3C-SiC (F-43m), -1.5% uniaxial strain along [001]; vdW-DF-cx (remark: without LO-TO splitting); highest zone-center phonon frequency 809 cm-1; vs observed: unstrained SiC (3C (zinc blende), F-43m): highest zone-centre phonon 797.5 cm⁻¹ (292 K, FTIR reflectance)
ordered Ge1.5Si1.5N4 (R3); GLLB-SC; mean electron effective mass 0.34 m_e
2H-tungsten(IV) selenide, biaxially strained by +1% in the (0001) plane, cell otherwise fixed; PBE+D3(BJ); energy relative to the unstrained cell 2.773 meV/atom; mean in-plane stress, positive in tension 2.280 GPa
AgGaSeTe (Cc); PBEsol; computed band gap 0.22 eV
Sr2TiZrO6 (P4/mmm), at 1.5 GPa; LAK; computed band gap 2.47 eV
ordered AlAs0.5Sb0.5 (P-4m2); PBE; lattice constant a 4.232 Å; lattice constant c 5.980 Å; density 3.886 g/cm³; mean distance to the nearest neighbour 2.560 Å; shortest distance from As to its first shell of neighbours 2.527 Å; longest distance from As to its first shell of neighbours 2.527 Å
V2O5 (vanadia) (I4/mmm), external pressure of 4 GPa; PBE; volume 15.1 Å³/atom; vs observed: V2O5 (Pmmn) at ambient pressure: volume 12.91 Å³/atom (diffraction)
PbSi5N8 (Pm); GFN1-xTB (tight binding) (remark: without LO-TO splitting); highest zone-center phonon frequency 968 cm-1
Ti2CN (Pmm2), -0.8% uniaxial deformation along [010]; PBEsol; density of states within about 0.2 eV of the Fermi level 0.753 states/eV per atom; mean Fermi velocity 2.337 10⁵ m/s; energy relative to the unstrained cell 0.800 meV/atom; uniaxial stress, positive in tension -3.299 GPa
TlFeO3 (R-3c), biaxially strained by -3% in the (10-10) plane; MACE-MPA-0 (machine-learned potential); volume 12.1 Å³/atom; vs observed: unstrained TlFeO3 (Pnma): volume 11.28 Å³/atom (diffraction)
ordered MnS0.5Se0.5 (P3m1); PBE (remark: not the ground state); net magnetic moment 2.47 μB/atom
CdAlS2Cl (P2/m), at 4.5 GPa; LDA; hole mass (harmonic mean over directions) 0.932 m_e
w-BN (P63mc), +2% uniaxial strain along [1-100], other dimensions held; GFN1-xTB (tight binding); energy relative to the unstrained cell 6.439 meV/atom; uniaxial stress, positive in tension 17.16 GPa
La6HgInC2 (P4/mmm); PBEsol; density 7.145 g/cm³; mean distance to the nearest neighbour 2.784 Å; lattice constant a 5.150 Å; lattice constant c 10.28 Å; mean distance from the Hg site to its 12 nearest neighbours 3.630 Å
tetragonal BaTiO3 (P4mm), -0.75% biaxial strain in the (001) plane; PBEsol (remark: without LO-TO splitting); highest zone-center phonon frequency 528 cm-1; vs observed: unstrained BaTiO3 (tetragonal perovskite, P4mm): highest zone-centre phonon 520 cm⁻¹ (powder, 300 K, Raman spectroscopy)
SnC2O6 (C2); SevenNet-l3i5 (machine-learned potential) (remark: without LO-TO splitting); highest zone-center phonon frequency 1093 cm-1
Ba2AlNbO6 (barium aluminum niobate) (Fm-3m); LDA; computed smallest direct gap 3.059 eV
PtCd2 (Fm-3m); MACE-MPA-0 (machine-learned potential); bulk modulus 77 GPa
rock-salt sodium bromide (Fm-3m); PBE (remark: without LO-TO splitting); highest zone-center phonon frequency 133 cm-1; vs observed: NaBr (Fm-3m): highest zone-centre phonon 135 cm⁻¹ (film, far-infrared transmission)
PbSnO2 (R3m), biaxially strained by -1.5% in the (0001) plane; r2SCAN; computed band gap 1.46 eV
WTe2 (tungsten telluride), 2D form, +2% in-plane biaxial strain; PBEsol; energy relative to the unstrained cell 9.088 meV/atom; mean in-plane stress, positive in tension 2.093 N/m
RbAsF6 (R-3); GW (G₀W₀@PBE); computed band gap 10.13 eV
CuCoNi2 (R-3m); EAM (force field); elastic constant C44 64.12 GPa; Poisson's ratio (Hill average) 0.299; longitudinal speed of sound in a polycrystal 5.402 km/s; transverse speed of sound in a polycrystal 2.892 km/s; elastic Debye temperature 430.1 K
Re (rhenium) (P63/mmc), +2% uniaxial deformation along [0001]; PET-MAD-S 1.6 (machine-learned potential); volume 14.9 Å³/atom